Simulation summary

(10-10)-oriented wurtzite aluminum nitride surface in P6_3mc, film 5.4 angstroms in thickness
functional: DFT-LDA
electron affinity: 3.36 eV
lab value: AlN (P63mc): electron affinity 1.9 eV

CaK2C2O6 in C2/m, neutral V_K, 33 atoms/cell
functional: r2SCAN meta-GGA
remark: doubtful: the moment doesn't fit the electron count, so bands are partly filled on this k-mesh
net spin moment of the cell: 0.783 μB
largest spin moment on one atom: 0.069 μB

PbF2 in P41212, (001) surface, 10.0 Å film
functional: r2SCAN+D3(BJ)
electron affinity: 2.22 eV

W4SeS7 in R3m
functional: rev-vdW-DF2
calculated smallest direct gap: 1.642 eV

cubic magnesium germanide, neutral B_i, 24 atoms/cell
functional: AM05
calculated gap between filled and empty levels: 0.000 eV

(100)-oriented LaSi2NbO8 surface in I-4m2, film 10.3 angstroms in thickness
functional: DFT (PBE)
ionization energy: 6.92 eV

KBr in Pm-3m, neutral H interstitial, 32-atom cell, K-rich
functional: MACE-MPA-0+D3(BJ) (machine-learned potential)
remark: doubtful
formation energy: 1.81 eV

epsilon-gallium(II) selenide, 2D form, 3-layer
functional: DFT-LDA
ionization energy: 5.51 eV
lab value: GaSe (P-6m2): ionisation energy 5.4 eV (ultraviolet photoemission in ultrahigh vacuum)

Hf3As2S3 in P-62m, neutral V_Hf, 24 atoms/cell
functional: r2SCAN meta-GGA
mean outward shift of the defect site's first shell of neighbours: 0.175 Å
largest shift of a host atom: 0.648 Å

Ga3AsSb2 in Imm2
functional: PET-OMAD-S (machine-learned potential)
formation energy: -0.18 eV/atom

ZnCdIn2Al2O8 in Imm2
functional: MACE-MPA-0 (machine-learned potential)
volume: 12.0 Å³/atom

In2SeS in P3m1, 2D form, 4-layer
functional: HSE06@PBE
remark: doubtful
ionization energy: 5.86 eV

GeSb2Se2Te2 in R3m
functional: DFT-LDA
remark: doubtful: it includes the strain energy of another functional's geometry
formation energy: -0.17 eV/atom

ReMoS4, 2D form
functional: DFT-LDA
density of states within about 0.4 eV of the Fermi level: 0.402 states/eV per atom

AgNaN2O4 in Cm
functional: SevenNet-l3i5 (machine-learned potential)
shear modulus (Hill average): 7.03 GPa
Young's modulus (Hill average): 18.63 GPa
Poisson's ratio (Hill average): 0.325

gadolinium orthogallate in R3c
functional: MACE-MPA-0+D3(BJ) (machine-learned potential)
elastic Debye temperature: 344.4 K

GeCrTe3 in R-3, 2D form, 2-layer
functional: HSE06 hybrid DFT
net magnetic moment: 0.60 μB/atom

Al4Ga3P7 in R3m
functional: DFT (PBEsol)
lattice constant a: 3.861 Å
lattice constant c: 66.12 Å

MoWSe4 in P-6m2, As_Se (next to 3 Mo), substitution level 1/16
functional: DFT (PBE)
remark: doubtful
net spin moment of the cell: 0.000 μB
largest spin moment on one atom: 0.000 μB

(10-10)-oriented ZrHf surface in R-3m, film 4.6 angstroms in thickness
functional: DFT (PBE)
density of states within about 0.2 eV of the Fermi level: 1.842 states/eV per atom

(001)-oriented fcc elemental silver surface, film 6.2 angstroms in thickness
functional: EAM (force field)
surface energy: 0.70 J/m2
lab value: Ag (Fm-3m): mean surface energy 1.14 J/m² (crystal-vapour)

TiZrHf2S8 in P2/m, 2D form, 3-layer
functional: r2SCAN+D3(BJ)
hole mass (harmonic mean over directions): 0.251 m_e

Heusler SnCo2Ti in Fm-3m
functional: WC
net magnetic moment: 0.50 μB/atom
lab value: saturation moment per atom 0.5 μB (low temperature compared to Tc, SQUID magnetometry)

Al2TaTi in C2/m, neutral V_Ti (next to 8 Al, 2 Ta and 2 Ti), 36 atoms/cell
functional: r2SCAN meta-GGA
mean outward shift of the defect site's first shell of neighbours: -0.015 Å
largest shift of a host atom: 0.040 Å